DFT results

Ni₄In₇Sb (R3m) / DFT (PBEsol) / mean density of states in a window of roughly ±0.4 eV centred on EF 0.455 states/eV per atom
hexagonal FeGe (P6/mmm), spins alternating (0001) planes / DFT (PBEsol) / mean density of states in a window of roughly ±0.4 eV centred on EF 0.804 states/eV per atom / highest spin moment of any atom 1.471 μB; vs experimental value: FeGe (P6/mmm): ordered moment = 1.6 μB (single crystal, for Fe, 4.2 K, single-crystal neutron diffraction)
Sn₇Si₅ (P3m1), +2.4% uniaxial strain along [11-20], other dimensions held / DFT (PBEsol) (remark: doubtful: the k-mesh, or the interpolation on it, may be too coarse) / mean density of states in a window of roughly ±0.4 eV centred on EF 0.197 states/eV per atom
Ta₃AlC₂ MAX phase, -1% uniaxial strain along [0001] / rev-vdW-DF2 / mean density of states in a window of roughly ±0.4 eV centred on EF 0.206 states/eV per atom
Ga₃Al₃N₄As₂ (Pmm2), +1% uniaxial strain along [010] / DFT-LDA / mean density of states in a window of roughly ±0.4 eV centred on EF 0.116 states/eV per atom
CaCo₂O₄ (Cmcm) / DFT-LDA (remark: doubtful) / mean density of states in a window of roughly ±0.4 eV centred on EF 0.607 states/eV per atom
L10 PtFe (P4/mmm) / PW91 / mean density of states in a window of roughly ±0.4 eV centred on EF 1.066 states/eV per atom / highest spin moment of any atom 3.047 μB; vs experimental value: ordered moment = 2.8 μB (for Fe, by neutron diffraction, on a bulk sample)
KFeF3 (P4/mmm) / DFT-LDA / mean density of states in a window of roughly ±0.4 eV centred on EF 0.668 states/eV per atom / highest spin moment of any atom 3.758 μB; vs experimental value: KFeF3 (Pm-3m): ordered moment = 4.42 μB (for Fe)